DFT results

GeSnO$_4$ (Cmmm), using the GeTiO$_4$ cell parameters | PBE0 | calculated min. direct gap 3.932 eV
BaPbSn$_2$O$_6$ (P4/mmm) | HSE06@PBE | calculated min. direct gap 3.614 eV
Al$_8$Te$_2$Se$_3$S$_3$ (Cm) | PBE0@PBE | calculated min. direct gap 2.607 eV
GaAlSb2 (R3m), -1.5% uniaxial strain along [0001] | DFT-PBEsol (remark: doubtful: the gap is so narrow that the bands may be crossed or inverted) | calculated min. direct gap 0.147 eV
CdHfO3 (R32) | HSE06@PBE | calculated min. direct gap 4.224 eV
marcasite-type ruthenium diantimonide | revPBE (remark: doubtful: the gap is so narrow that the bands may be crossed or inverted) | calculated min. direct gap 0.461 eV [measured: smallest direct gap 0.79 eV (orthorhombic marcasite-type, single crystal, along c, infrared reflectivity)]
Ge5SiN8 (Pm) | HSE06@PBE | calculated min. direct gap 3.727 eV
SrZrO3 (Pm-3m), at 20 GPa | GW (G0W0@PBE) | calculated min. direct gap 5.350 eV
BaSnHf$_2$O$_6$ (P4/mmm) | LAK | calculated min. direct gap 3.518 eV
rorisite (CaFCl) (P4/nmm) | revPBE+D3(BJ)+SOC | calculated min. direct gap 5.745 eV
Ba$_2$ZrTiO$_6$ (Fm$\bar{3}$m) | PW91 | calculated min. direct gap 2.313 eV
AlBN$_2$ (P3m1) | GW (G0W0@PBE) | calculated min. direct gap 6.650 eV
LiAsSe$_2$ (C2/m) | r2SCAN+D3(BJ) | calculated min. direct gap 0.482 eV [measured: LiAsSe2 (Cc): band gap 1.11 eV (powder)]
ZnGeO$_2$ (Cmc2$_1$), under 1.5 GPa | HSE06@PBE | calculated min. direct gap 3.071 eV
S (elemental sulfur) (P3$_2$21), ε_[1$\bar{1}$00] = +3%, uniaxial | hybrid DFT (HSE06) | calculated min. direct gap 3.227 eV
Pb$_2$SnZrO$_6$ (P4/mmm) | rVV10 | calculated min. direct gap 2.433 eV
AlN (aluminium nitride) (Fm$\bar{3}$m) | SCAN | calculated min. direct gap 6.413 eV [measured: AlN (F-43m): smallest direct gap 5.93 eV (film, spectroscopic ellipsometry)]
SnGe$_{13}$ (Cm), (010) biaxial strain, ε$_∥$ = -3%, ε$_⊥$ = 0 | PBE0 (remark: doubtful: the step to a band edge, which was taken from another method's bands, may not hold here) | calculated min. direct gap 1.095 eV
Ba2TiSiO6 (Fm-3m) | DFT (r2SCAN) | calculated min. direct gap 2.615 eV
WMoSe$_4$, sheet | HSE06@PBE | calculated min. direct gap 2.106 eV
bixbyite Al2O3 (Ia-3) | DFT (LDA) | calculated min. direct gap 5.177 eV [measured: Al2O3 (α (sapphire), R-3c): band gap 8.8 eV]
MgZnO$_2$ (R$\bar{3}$m) | GW (G0W0@PBEsol) | calculated min. direct gap 4.609 eV [measured: MgZnO2 (alloy, P63mc): band gap 4.5 eV (film)]
GeSb2Te4, sheet, +2% uniaxial strain along a shortest lattice vector, other dimensions held | HSE06@PBE | calculated min. direct gap 1.142 eV
PbSiN2 (R3m) | rSCAN | calculated min. direct gap 1.750 eV